Calculated properties

* V13S16 (space group P-1): DFT-r2SCAN formation enthalpy -1.30 eV/atom
* CF3N2O3S2Se2 (space group P21/c, No. 14): DFT-HSE06 calculated smallest direct gap 1.95 eV, calculated energy gap including spin-orbit interaction 1.95 eV
* silver antimonate (AgSbO3) (space group C2/m, No. 12): DFT-HSE06 calculated smallest direct gap 1.74 eV, calculated energy gap including spin-orbit interaction 1.71 eV; vs measured: AgSbO3 (Fd-3m): band gap = 2.3 eV (powder, spectroscopic ellipsometry); AgSbO3 (phase not stated): band gap = 2.58 eV
* InLa2O2 (space group I4/mmm, No. 139): r2SCAN+rVV10 G 33 GPa, Young modulus 83 GPa
* calcium indium sulfide (CaIn2S4) (space group I-4, No. 82): r2SCAN+rVV10 calculated bandgap 2.69 eV; vs measured: CaIn2S4 (Fd-3m): optical gap = 2.03 eV (powder, direct, hydrothermal microspheres, UV-Vis DRS Tauc plot)
* HfTaNbC3 (space group P3m1): DFT-r2SCAN volume per atom 11.6 Å^3/atom
* GeP4SnZn2 (space group I-4, No. 82): DFT-r2SCAN hydrogenic acceptor binding energy 46.2 meV, donor level depth E_C − E_D (hydrogenic model) 22.6 meV, orbit radius of a donor electron in the hydrogenic model 25.2 angstrom, total (electronic + ionic) dielectric constant ε_0 for screening of a point charge 12.6
* Sc9Pt27B (space group P63/mcm), no spin: DFT-r2SCAN formation enthalpy -1.09 eV/atom